DFT results

Formula & Symmetry & Case & Theory & Result & experimental value \\
\hline
Ti7As & I4/mmm & - & r2SCAN meta-GGA & DOS within ~0.2 eV of E_F 1.197 states/eV per atom & - \\
B3 magnesium telluride & - & (110) plane strained biaxially by -0.5% & WC & average volume per atom 33.3 Å³/atom & unstrained MgTe (P63mc): volume = 32.42 Å³/atom (diffraction) \\
cesium hexafluoroaurate & #148 & - & DFT (PBEsol) & calculated band gap E_g 2.17 eV & - \\
InAu2Al2P5 & #20 & - & vdW-DF-C09 & DOS within ~0.4 eV of E_F 0.397 states/eV per atom & - \\
SrSnS2 & #26 & - & HSE06 hybrid DFT & electron effective mass 0.12 m₀ & - \\
MgZrCd & #129 & - & DFT-LDA & average volume per atom 20.4 Å³/atom & - \\
La6UO12 & #148 & - & DFT (PBEsol) & frequency of the lowest Γ-point optical mode (negative values denote imaginary frequencies) 90.65 cm-1; mean electronic dielectric constant ε_∞ 4.684; orientationally averaged refractive index in the long-wavelength limit 2.164; optical birefringence (extraordinary minus ordinary) -0.064 & - \\
BaCuMnS3 & #11 & - & SOGGA & total magnetic moment per atom 0.66 μB/atom & - \\